First-principles data

| Formula | Symmetry | Functional | Remark | Atomic volume [Å³/atom] | experimental value |
|---|---|---|---|---|---|
| carbon ditelluride | R-3m, rhombohedral | SevenNet-0+D3(BJ) (machine-learned potential) | doubtful: it relaxed to a cell whose proportions differ from the given one's by over 8% | 39.2 | - |
| SC16 gallium arsenide | - | r2SCAN | - | 21.1 | GaAs (F-43m): volume 22.59 Å³/atom (diffraction) |